At the DFT-HSE06 level, CaSiTeO6 [P-6c2] shows a κ_ph at 300 K along the most thermally conductive direction, from the BTE at the HSE06 level of 21.89 W/(m K).
According to DFT-HSE06, BiMgSbTeO8 [C2] (temperature: 300) has a κ_ph at 300 K along the most thermally conductive direction, from the BTE at the HSE06 level of 7.66 W/(m K), an orientation-averaged phonon thermal conductivity at 300 K excluding phonon-isotope scattering (BTE with the HSE06 hybrid functional) of 5.74 W/(m K), a four-phonon scattering fraction for heat-carrying phonons at 300 K (BTE, HSE06) of 6.6 %, a κ-weighted median phonon MFP (HSE06, BTE, 300 K) of 31.0 nm, a 300 K lattice thermal conductivity (LTC) along a from the Peierls–Boltzmann equation using HSE06 of 4.24 W/(m K) and a lattice thermal conductivity along the b axis at 300 K from the Boltzmann transport equation with HSE06 of 5.57 W/(m K).
At the DFT-HSE06 level, delafossite CuFeO2 (temperature: 300) (remark: without scattering by spins) shows a κ_ph at 300 K along the most thermally conductive direction, from the BTE at the HSE06 level of 36.07 W/(m K), an orientation-averaged phonon thermal conductivity at 300 K excluding phonon-isotope scattering (BTE with the HSE06 hybrid functional) of 24.29 W/(m K), a 300 K lattice thermal conductivity (LTC) along a from the Peierls–Boltzmann equation using HSE06 of 17.87 W/(m K), a lattice thermal conductivity along the b axis at 300 K from the Boltzmann transport equation with HSE06 of 17.87 W/(m K) and a lattice thermal conductivity along the c axis at 300 K (BTE, HSE06) of 36.07 W/(m K). When CuFeO2 (R-3m) is measured, the thermal conductivity is 8.6 W/(m K) (301 K) and the thermal conductivity is 6 W/(m K) (304 K).
According to DFT-HSE06, delafossite CuScO2 [R-3m] (temperature: 300) has a κ_ph at 300 K along the most thermally conductive direction, from the BTE at the HSE06 level of 47.16 W/(m K), an orientation-averaged phonon thermal conductivity at 300 K excluding phonon-isotope scattering (BTE with the HSE06 hybrid functional) of 33.23 W/(m K), a four-phonon scattering fraction for heat-carrying phonons at 300 K (BTE, HSE06) of 10.0 %, a κ-weighted median phonon MFP (HSE06, BTE, 300 K) of 120.0 nm, a 300 K lattice thermal conductivity (LTC) along a from the Peierls–Boltzmann equation using HSE06 of 24.99 W/(m K) and a lattice thermal conductivity along the b axis at 300 K from the Boltzmann transport equation with HSE06 of 24.99 W/(m K).